DFT results

According to DFT-PBE, CCaGeO [#156] has a heat of formation of -0.02 eV atom⁻¹. At the DFT (LDA) level, NiSiTa [#216] shows a heat of formation of -0.39 eV atom⁻¹. At the TPSS level, ReSiZr [#189] (remark: doubtful: it includes the strain energy of another functional's geometry) shows a heat of formation of -0.82 eV atom⁻¹. According to PBE+D4, CdZn4Se5 [I-4m2] (remark: doubtful: it includes the strain energy of another functional's geometry) has a heat of formation of -0.63 eV atom⁻¹. At the DFT-r2SCAN level, Ag$_3$Cu$_3$Sn$_2$ [#25] (remark: doubtful: it includes the strain energy of another functional's geometry) shows a heat of formation of 0.10 eV atom⁻¹. According to DFT-PBEsol, Ti2NbN3 [P-3m1] (remark: doubtful: it includes the strain energy of another functional's geometry) has a heat of formation of -1.67 eV atom⁻¹. According to PET-OMAD-S (machine-learned potential), GeSi$_7$ [#215] has a heat of formation of 0.00 eV atom⁻¹. At the DFT-r2SCAN level, Ag$_2$Cu$_8$TaY [#160] shows a heat of formation of -0.06 eV atom⁻¹. According to vdW-DF-C09, CuGaSeTe [#123] (remark: doubtful: it includes the strain energy of another functional's geometry) has a heat of formation of -0.13 eV atom⁻¹. According to MACE-MPA-0 (machine-learned potential), CoCu$_3$ [#44] has a heat of formation of 0.13 eV atom⁻¹. According to PBE+U, CsZnFeF6 [Imma] has a heat of formation of -2.80 eV atom⁻¹. At the DFT-PBEsol level, O$_8$V$_3$W [#12] shows a heat of formation of -2.34 eV atom⁻¹. According to DFT-PBE, Al$_2$NbRh$_4$Ti [#25] (remark: doubtful: it includes the strain energy of another functional's geometry) has a heat of formation of -0.61 eV atom⁻¹. According to PET-OMat-S (machine-learned potential), GeIr$_4$Si$_3$ [#6] has a heat of formation of -0.59 eV atom⁻¹. In experiments on GaSb (F-43m), the formation enthalpy is -41.9 kJ/mol, or -0.217 eV per atom. At the DFT-r2SCAN level, gallium antimonide (GaSb) [#194] (remark: doubtful: it includes the strain energy of another functional's geometry) shows a heat of formation of 0.09 eV atom⁻¹. At the DFT-r2SCAN level, SrCaTi2O6 [Cmcm] (remark: doubtful: it includes the strain energy of another functional's geometry) shows a heat of formation of -3.46 eV atom⁻¹. At the DFT-PBEsol level, Ag$_4$MgSn [#216] (remark: doubtful: it includes the strain energy of another functional's geometry) shows a heat of formation of -0.06 eV atom⁻¹. As measured, PbTiO3 (P4mm) has a formation enthalpy of -1191 kJ/mol (single crystal, 298 K, Knudsen effusion mass spectrometry with DSC heat capacities). According to DFT-PBE, cubic PbTiO3 [Pm-3m] (started as Pmmm) has a heat of formation of -2.29 eV atom⁻¹. In the lab, MgH2 (P42/mnm) shows a formation enthalpy of -75.31 kJ/mol. According to DFT-PBEsol, alpha-PbO2-type magnesium hydride (relaxed from the Pbcn phase) has a heat of formation of -0.21 eV atom⁻¹. According to DFT-PBEsol, ClFRb$_2$ [#123] has a heat of formation of -2.24 eV atom⁻¹. At the WC level, Al$_2$AsGaP$_2$ [#156] shows a heat of formation of -0.48 eV atom⁻¹. At the PET-MAD-S 1.6 (machine-learned potential) level, CNRuW [#31] shows a heat of formation of 0.06 eV atom⁻¹. At the PET-OMat-S (machine-learned potential) level, CdMnSeTe [#160] (remark: not the ground state) shows a heat of formation of -0.38 eV atom⁻¹. According to DFT (LDA), ZrMoO5 [I4mm] (remark: doubtful: it includes the strain energy of another functional's geometry) has a heat of formation of -2.72 eV atom⁻¹.